Compound & Symmetry & System & experimental value & Theory & Remark & Result \\
\hline
orthorhombic AlAs3Ga2 & C222, #21 & - & - & PBEsol+D3 & - & calculated smallest direct gap 1.005 eV \\
tetragonal indium monoselenide & I4/mmm, #139 & - & InSe (rhombohedral, R3m): smallest direct gap = 1.35 eV & HSE06+D3(BJ) & doubtful & calculated smallest direct gap 1.430 eV \\
trigonal CdO6Zn5 & P3m1, #156 & - & - & HSE & - & calculated smallest direct gap 1.717 eV \\
tetragonal BeCN2 & I-4m2, #119 & +1.5% (001) biaxial strain & - & HSE & - & calculated smallest direct gap 5.620 eV \\
tetragonal Ba2F2Te2Zn & P-4m2, #115 & applied [001]–[100] shear of +2.25% & - & HSE & - & calculated smallest direct gap 2.398 eV \\
trigonal HfPtS4 & P-3m1, #164 & +1% (0001) biaxial strain & - & HSE06+D3 & - & calculated smallest direct gap 2.161 eV; energy relative to the unstrained cell 2.558 meV/atom; mean in-plane stress, positive in tension 2.030 GPa \\
rhombohedral AgTe2Y & R3m, #160 & - & - & HSE06+D3(BJ) & - & calculated smallest direct gap 1.555 eV \\
rhombohedral B2CaGa2O7 & R32, #155 & - & - & DD-RSH-CAM & - & calculated smallest direct gap 8.512 eV \\
Na2CdZnF6 & Fm-3m & - & - & evGW0@r²SCAN & - & calculated smallest direct gap 7.043 eV \\
GeSi2 & P-3m1 & at 0.5 GPa & - & ωB97X & - & calculated smallest direct gap 6.189 eV \\
LiInAs & P-3m1 & - & - & r²SCAN & - & calculated smallest direct gap 0.291 eV \\
cubic AlH6K2Li & Fm-3m, #225 & at 4.5 gigapascals & - & rev-vdW-DF2 & - & calculated smallest direct gap 3.559 eV \\
rhombohedral AlN2Sc & R-3m, #166 & - & - & GLLB-SC & - & calculated smallest direct gap 3.937 eV \\
rhombohedral CdPbTe2 & R3m, #160 & - & - & GW (G0W0@r²SCAN) & - & calculated smallest direct gap 1.602 eV \\
rhombohedral perovskite lanthanum gallate & - & +1.2% (0001) biaxial strain & unstrained LaGaO3 (Pnma): band gap = 4.4 eV & HSE12s & - & calculated smallest direct gap 5.691 eV \\
tetragonal CaGeSe4Tl2 & I-42m, #121 & - & - & HSE & - & calculated smallest direct gap 1.396 eV \\
monoclinic AlBN2 & Pm, #6 & under uniaxial strain of +1% in the [100] direction & - & DFT-LDA & - & calculated smallest direct gap 3.171 eV \\
rhombohedral KLi2P & R3m, #160 & - & - & SCAN & - & calculated smallest direct gap 0.758 eV \\
monoclinic Ag2O6PV & C2/m, #12 & - & - & DD-RSH-CAM+SOC & - & calculated smallest direct gap 4.737 eV \\
HgCN2 & P21/c & - & - & r²SCAN+rVV10 & - & calculated smallest direct gap 2.391 eV \\
trigonal Al2GaN6Sc3 & P3m1, #156 & - & - & GW (G0W0@PBEsol) & - & calculated smallest direct gap 4.326 eV \\
cubic barium telluride & Pm-3m, #221 & -1.5% (001) biaxial strain & - & vdW-DF-cx & - & calculated smallest direct gap 0.849 eV \\
monoclinic zirconium trisulfide & P2_1/m, #11 & under uniaxial strain of +2.25% in the [100] direction & unstrained ZrS3 (ZrSe3 type, P21/m): smallest direct gap = 2.57 eV (single crystal, E perpendicular to b, optical absorption) & LC-ωPBE & - & calculated smallest direct gap 6.893 eV \\
trigonal Hg2Mg4SeTe5 & P3m1, #156 & under uniaxial strain of +1.6% in the [11-20] direction & - & r²SCANh & - & calculated smallest direct gap 0.719 eV \\
cubic calcium hexafluorotitanate & Fm-3m, #225 & - & - & HSE & - & calculated smallest direct gap 7.065 eV \\
orthorhombic indium niobate & Cmcm, #63 & - & - & HSE & - & calculated smallest direct gap 5.277 eV \\
orthorhombic PbSeSnTe & Pmn2_1, #31 & - & - & HSE12s & - & calculated smallest direct gap 0.987 eV \\
trigonal BiCl6MgTl & P312, #149 & - & - & HSE & - & calculated smallest direct gap 4.584 eV \\
MoSnS4 & I-4 & on the lattice of HfSnS4 & - & evGW0@PBEsol & doubtful & calculated smallest direct gap 0.834 eV \\
monoclinic Cd3HgSTe3 & Pm, #6 & at 3 gigapascals & - & HSE & - & calculated smallest direct gap 1.038 eV \\
chalcopyrite AgAlSe2 & I-42d & +2% uniaxial strain along [001] & unstrained AgAlSe2 (chalcopyrite, I-42d): band gap = 2.55 eV & WC & - & calculated smallest direct gap 1.054 eV \\
Ca2In3GaTe8 & Pm & +3.6% biaxial strain in the (010) plane, other dimensions held & - & r²SCAN+D4 & - & calculated smallest direct gap 1.325 eV \\